First-principles data

When Cr2Cs3F12 (R3m, rhombohedral) is calculated with DFT (PBEsol), the volume per atom is 20 Å³/atom.
We ran r2SCAN meta-GGA on U3La2O12 (P-3m1, trigonal) and found that its volume per atom is 14 Å³/atom.
When yttrium oxytungstate (Y2WO6) (C2/m, monoclinic) is calculated with r2SCAN meta-GGA, the volume per atom is 16 Å³/atom. In experiments on Y2WO6 (P212121), the volume is 13.01 Å³/atom (diffraction).
We ran r2SCAN meta-GGA on TaAuO4 (C2/c, monoclinic) and found that its volume per atom is 13 Å³/atom.
When β-MoSi2 (P6222) is calculated with r2SCAN meta-GGA, the volume per atom is 13 Å³/atom. Measurements on MoSi2 (I4/mmm) find a volume of 13.42 Å³/atom (diffraction).
We ran DFT (PBE) on CoFeF6 (R-3) and found that its volume per atom is 14 Å³/atom.
We ran DFT (PBE) on MoS2 (P-3m1) and found that its volume per atom is 21 Å³/atom. When MoS2 (R3m) is measured, the volume is 17.73 Å³/atom (diffraction).
We ran r2SCAN+rVV10 on β-tellurium monoiodide and found that its volume per atom is 39 Å³/atom. When it is measured, the volume is 37.97 Å³/atom (diffraction).
We ran vdW-DF-cx on lead bromide (PbBr2) (R-3m, rhombohedral) and found that its volume per atom is 35 Å³/atom. As measured, PbBr2 (Pnma) has a volume of 30.34 Å³/atom (diffraction).
When potassium dicyanamide (KC2N3) (P-62m, hexagonal) is calculated with r2SCAN meta-GGA, the volume per atom is 13 Å³/atom. Experimentally, KC2N3 (P21/c) has a volume of 17.37 Å³/atom (diffraction).
When AuCa2Sb (I41/amd, tetragonal) is calculated with r2SCAN+rVV10, the volume per atom is 30 Å³/atom.
When Ge5Sb2Te5 (Cm, monoclinic) is calculated with r2SCAN+D4, the volume per atom is 29 Å³/atom.
We ran DFT (PBE) on Ta2Hf3Mg2O13 (P1, triclinic) (spin-paired calculation) and found that its volume per atom is 11 Å³/atom.
We ran r2SCAN+rVV10 on MnSbO4 (I41/a, tetragonal) and found that its volume per atom is 11 Å³/atom.
When half-Heusler BiPtGd is calculated with r2SCAN meta-GGA, the volume per atom is 26 Å³/atom.
When SnMg4CaSb2 (R-3m, rhombohedral) is calculated with vdW-DF-cx, the volume per atom is 27 Å³/atom.
When alpha-titanium monoxide is calculated with r2SCAN+U, the volume per atom is 11 Å³/atom. As measured, it has a volume of 10.80 Å³/atom (diffraction).
When Cu2BaTe2 (I4/mmm, tetragonal) is calculated with DFT (PBE), the volume per atom is 26 Å³/atom.
When aluminum arsenate (AlAsO4) (P21212, orthorhombic) is calculated with r2SCAN meta-GGA, the volume per atom is 9 Å³/atom. As measured, AlAsO4 (P3121) has a volume of 13.63 Å³/atom (293 K, diffraction).
We ran DFT (PBE) on Ir2TaB2 (Cc, monoclinic) and found that its volume per atom is 12 Å³/atom.
We ran HSE06+D3 on 2H-tin disulfide and found that its volume per atom is 22 Å³/atom.
When Be3Ni6Si2 (R-3m, rhombohedral) is calculated with r2SCAN meta-GGA, the volume per atom is 10 Å³/atom.
When BiCd2LiKSb (Amm2, orthorhombic) is calculated with r2SCAN meta-GGA, the volume per atom is 30 Å³/atom.
We ran r2SCAN+rVV10 on HgCuSbSe2S (Cmc21, orthorhombic) and found that its volume per atom is 24 Å³/atom.